Simulation summary

We ran DFT-LDA on the (0001) facet of rhombohedral cadmium metastannate (4.9-Å-thick slab) and found that its ionization potential (IP) is 6.43 eV.
We ran r²SCAN on the (110) surface of Rb2SiF6 (Fm-3m) (9.2 Å film) and found that its ionization potential (IP) is 8.52 eV.
When the (111) facet of silicon (film thickness: 12.6 Å, termination: H) is calculated with r²SCAN, the ionization potential (IP) is 4.93 eV.
We ran HSE06@PBE on the (11-20) facet of MgPbSeTe (R3m, rhombohedral) (6.4-Å-thick slab) and found that its ionization potential (IP) is 4.96 eV.
We ran r²SCAN on the (11-20) facet of Mg2Hg2S3Se (R3m, rhombohedral) (4.2-Å-thick slab) and found that its ionization potential (IP) is 6.29 eV.
We ran HSE06@PBE on a neutral tellurium-site vacancy (V_Te) (site 4 of 4) in a sheet of BiSbSeTe2 (supercell size: 20 atoms) (remark: doubtful) and found that its ionization potential (IP) is 4.86 eV.
We ran GGA-PBEsol on the (11-20) facet of CuPt-ordered In2AsSb (6.7-Å-thick slab) and found that its ionization potential (IP) is 4.75 eV.
We ran GGA-PBE on the (110) facet of scandium indium nitride ScInN2 (P4/mmm, tetragonal) (4.6-Å-thick slab) and found that its ionization potential (IP) is 3.78 eV.
We ran DFT-LDA on the (010) surface of CdZnSe2 (Pmc21) (14.4 Å film) and found that its ionization potential (IP) is 5.61 eV.
We ran RPBE on the (110) facet of indium(III) antimonide (11.4-Å-thick slab) and found that its ionization potential (IP) is 4.28 eV. As measured, it has an ionisation energy of 4.84 eV (single crystal, (110) face, 1x1 surface).
We ran GGA-PBE on the (11-20) facet of Ga5PAs4 (R3m, rhombohedral) (4.0-Å-thick slab) and found that its ionization potential (IP) is 5.29 eV.
We ran GGA-PBE on the (010) facet of M'-lutetium tantalate (P2/c, monoclinic) (10.8-Å-thick slab) and found that its ionization potential (IP) is 7.50 eV.
When the (110) facet of BC2N (P2221, orthorhombic) (7.7-Å-thick slab) is calculated with GGA-PBEsol, the ionization potential (IP) is 5.33 eV.
We ran GGA-PBE on the (100) facet of tetragonal zirconium oxide (7.2-Å-thick slab) and found that its ionization potential (IP) is 6.01 eV.
We ran GGA-PBEsol on the (100) facet of Sr2MgB2O6 (C2/m, monoclinic) (11.8-Å-thick slab) and found that its ionization potential (IP) is 4.49 eV.
We ran RPBE+D3 on a neutral arsenic-site vacancy (V_As) in a sheet of boron arsenide (supercell size: 32 atoms) and found that its ionization potential (IP) is 4.98 eV.
We ran RPBE+D3 on a nanosheet of Bi2SSeTe (R3m, rhombohedral) (2 ML) (remark: doubtful) and found that its ionization potential (IP) is 5.87 eV.
When the (010) facet of monoclinic hafnium dioxide (7.8-Å-thick slab) is calculated with GGA-PBE, the ionization potential (IP) is 3.53 eV.
When a film with its surfaces parallel to the (110) planes of magnesium zinc oxide MgZnO2 (film thickness ~8 Å, {100}-oriented with respect to the parent cubic axes, Sn in place of the outermost Zn) is calculated with GGA-PBEsol, the ionization potential (IP) is 4.62 eV.
We ran GGA-PBEsol on the (010) facet of sinoite (disilicon dinitride oxide) (5.5-Å-thick slab) and found that its ionization potential (IP) is 6.41 eV.
When a sheet of orthorhombic GeS (Pnma) (4 layers) is calculated with HSE06@PBE, the ionization potential (IP) is 5.39 eV. When GeS (orthorhombic (GeS-type, Pnma)) is measured, the ionisation energy is 5.7 eV (photoemission).
We ran r²SCAN on the (100) facet of barium tin lead oxide Ba2SnPbO6 (I4/m, tetragonal) (5.9-Å-thick slab) and found that its ionization potential (IP) is 5.44 eV.
We ran SCAN on the (001) facet of rock salt rubidium bromide (Fm-3m, cubic) (6.8-Å-thick slab) and found that its ionization potential (IP) is 6.13 eV.
We ran rSCAN on a nanosheet of InGaSSe (R3m, rhombohedral) (1L) and found that its ionization potential (IP) is 6.17 eV.